Simulation summary

Task: estimate the LDA result for cubic TiSrO3 (-1.6% biaxial strain in the (001) plane).
Answer: V/N 11 A^3/atom
As measured, unstrained TiSrO3 (Pm-3m) has a volume of 11.91 Å³/atom (diffraction).

Q: What does PET-OMat-S (machine-learned potential) give for Mg2AsBr (space group #160) (at 4 GPa)?
A: The V/N is 26 A^3/atom.

Q: What does PBEsol give for SrCaNb2O6 (space group Fm-3m)?
A: The V/N is 13 A^3/atom.

Task: estimate the PET-OMat-S (machine-learned potential) result for InTe-II.
Answer: V/N 31 A^3/atom
When InTe (Fm-3m) is measured, the volume is 29.22 Å³/atom (diffraction).

Task: estimate the PBEsol result for AlInCu2O4 (space group #12) (+0.5% biaxial strain in the (001) plane).
Answer: V/N 12 A^3/atom

Task: estimate the r2SCAN result for Sn4Pd (space group #68) (-0.5% uniaxial strain along [001]).
Answer: V/N 24 A^3/atom
In the lab, unstrained Sn4Pd (Ccce) shows a volume of 23.55 Å³/atom (diffraction).

Task: estimate the PBE result for Fe3Mo5Zr4 (space group #12) (-1% uniaxial strain along [010]).
Answer: V/N 17 A^3/atom

Task: estimate the PET-OMat-S (machine-learned potential) result for Ta11MgSi8 (space group #83).
Answer: V/N 16 A^3/atom

Q: What does rigid-ion Morse (force field) give for TiSn2Ba3O9 (space group #123) (-0.8% biaxial strain in the (100) plane)?
A: The V/N is 14 A^3/atom.

Task: estimate the PBEsol result for AuCuSn2 (space group P-3m1).
Answer: V/N 21 A^3/atom

Q: What does PET-OMat-S (machine-learned potential) give for ordered Zr0.25Ti0.75Si (space group #6) (at 2 GPa)?
A: The V/N is 15 A^3/atom.

Q: What does LDA give for MoNbSe2Te2 (space group #6)?
A: The V/N is 23 A^3/atom.

Task: estimate the LDA result for Al2GaAs3 (space group I-4m2).
Answer: V/N 22 A^3/atom

Task: estimate the SevenNet-l3i5 (machine-learned potential) result for YTiAl2O6 (space group I-42m).
Answer: V/N 10 A^3/atom

Task: estimate the PBE result for fluorite-type SnO2 (space group Fm-3m).
Answer: V/N 11 A^3/atom
Experiment gives SnO2 (P42/mnm) a volume of 11.92 Å³/atom (diffraction).

Task: estimate the SevenNet-l3i5 (machine-learned potential) result for bronze-phase TiO2 (-3% biaxial strain in the (001) plane).
Answer: V/N 12 A^3/atom
Measurements on unstrained TiO2 (P42/mnm) find a volume of 10.41 Å³/atom (diffraction).

Q: What does PET-MAD-S 1.6 (machine-learned potential) give for NbW2 (space group I4/mmm) (+0.8% biaxial strain in the (001) plane)?
A: The V/N is 17 A^3/atom.

Task: estimate the PBE+D3(BJ) result for ordered W0.5Mo0.5Se2 (space group #187) (+1.2% biaxial strain in the (0001) plane).
Answer: V/N 20 A^3/atom

Q: What does PBE give for BaH2 (space group #225)?
A: The V/N is 21 A^3/atom.
Experiment gives BaH2 (Pnma) a volume of 18.54 Å³/atom (diffraction).

Task: estimate the SevenNet-l3i5 (machine-learned potential) result for Hf2CoNi3Si4 (space group C222).
Answer: V/N 14 A^3/atom

Task: estimate the rev-vdW-DF2 result for Bi2OSe2 (space group #129).
Answer: V/N 24 A^3/atom

Q: What does PET-MAD-S 1.6 (machine-learned potential) give for NiCu4 (space group C2/m) (+0.5% biaxial strain in the (100) plane)?
A: The V/N is 11 A^3/atom.

Q: What does PBEsol give for ordered Ge0.375Si0.625 (space group #38)?
A: The V/N is 21 A^3/atom.

Q: What does PBE give for calcite-type AlBO3 (space group R-3c)?
A: The V/N is 8 A^3/atom.
As measured, it has a volume of 7.91 Å³/atom (diffraction).

Task: estimate the LDA result for GeTe (space group #62) (remark: doubtful).
Answer: V/N 25 A^3/atom
Experiment gives GeTe (Fm-3m) a volume of 27.16 Å³/atom (diffraction).

Q: What does PBE give for ordered Sn0.375Si0.625 (space group #15) (-2.4% uniaxial strain along [100])?
A: The V/N is 25 A^3/atom.

Task: estimate the rev-vdW-DF2 result for rocksalt BN.
Answer: V/N 5 A^3/atom
When BN (F-43m) is measured, the volume is 5.91 Å³/atom (diffraction).

Task: estimate the PBE result for scheelite-type TcAgO4 (+3% uniaxial strain along [001]).
Answer: V/N 15 A^3/atom
Measurements on unstrained TcAgO4 (I41/a) find a volume of 13.84 Å³/atom (100 K, diffraction).

Q: What does SevenNet-l3i5 (machine-learned potential) give for Nb2O5 (space group #59)?
A: The V/N is 15 A^3/atom.
In experiments on Nb2O5 (C2/c), the volume is 11.91 Å³/atom (diffraction).

Task: estimate the PBE+U result for VRb2CsF7 (space group #127).
Answer: V/N 20 A^3/atom

Q: What does rSCAN give for Al2Ga2P3As (space group #6)?
A: The V/N is 21 A^3/atom.

Q: What does PBEsol give for CaKCO3F (space group #187)?
A: The V/N is 14 A^3/atom.
As measured, it has a volume of 14.34 Å³/atom (295 K, diffraction).